Simulation summary

Formula	Symmetry	System	experiment	Functional	Remark	Result
RuNi2Pt2Pd	I-4m2	-	-	r2SCAN meta-GGA	-	calculated band gap 0.00 eV
perovskite KTaO3	-	gallium-for-tantalum substitution, on 1 of 8 sublattice sites	-	DFT (PBEsol)	doubtful	substitution energy 8.08 eV
B-Ta2O5	C2/c	-	Ta2O5 (phase not stated): band gap = 4.0 eV	MS1	-	calculated widest gap near the Fermi level 3.478 eV; calculated gap between filled and empty levels 3.478 eV
Nb5Se4	I4/m	-	-	r2SCAN meta-GGA	-	energy of formation -0.80 eV per atom
orthorhombic La5Pt2Sn	Fmmm	neutral vacancy on the lanthanum sublattice (site 1 of 3), 32-site supercell	-	r2SCAN meta-GGA	-	density of states within about 0.4 eV of the Fermi level 0.951 states/eV per atom
LiAlSe2	Pna21	(010) surface, 16.5 Å film	-	DFT (PBEsol)	-	surface energy 0.50 J/m²
AlB2-type ZrB2	P6/mmm	-	-	HSEsol	-	density of states within about 0.4 eV of the Fermi level 0.088 states/eV per atom
LaTa6Sn6	P6/mmm	-	-	DFT (PBEsol)	-	density of states within about 0.4 eV of the Fermi level 0.383 states/eV per atom
orthorhombic In3Al2As4Sb (010) surface	Imm2	6.4 Å thick film	-	HSEsol+SOC	-	calculated smallest direct gap 1.027 eV
monoclinic ScAu4	C2/m	neutral vacancy on the gold sublattice, 30-site supercell	-	r2SCAN+rVV10	doubtful: the average over energy may be far from the value at the Fermi level itself, and can even change the other way	density of states within about 0.4 eV of the Fermi level 0.305 states/eV per atom
tetragonal MoRu2Al (110) surface	P4/mmm	4.2 Å thick film	-	HSE06 hybrid DFT	-	density of states within about 0.2 eV of the Fermi level 0.580 states/eV per atom
trigonal AgCu3Al6	P3m1	mercury-for-aluminum substitution (site 2 of 6), on 1 of 18 sublattice sites	-	DFT (PBEsol)	-	substitution energy 0.20 eV
LuFe4B	P6/mmm	C substituting for B, 1 in 6	-	DFT (PBEsol)	-	density of states within about 0.4 eV of the Fermi level 0.873 states/eV per atom; spin polarisation near the Fermi level -20.27 %; net spin moment of the cell 40.87 μB; largest spin moment on one atom 2.312 μB
monoclinic PbHfO3 (110) surface	C2/m	14.9 Å thick film	bulk PbHfO3 (perovskite, Pbam): band gap = 3.4 eV (optical measurement)	DFT (PBEsol)	-	calculated band gap 2.38 eV
monoclinic Rb2Li2ZrTe4	C2	neutral vacancy on the lithium sublattice (site 2 of 2), 36-site supercell	-	r2SCAN meta-GGA	-	mean outward shift of the defect site's first shell of neighbours -0.003 Å; largest shift of a host atom 0.131 Å
La3ZnIn2	P4/mmm	-	-	WC	-	density of states within about 0.2 eV of the Fermi level 0.843 states/eV per atom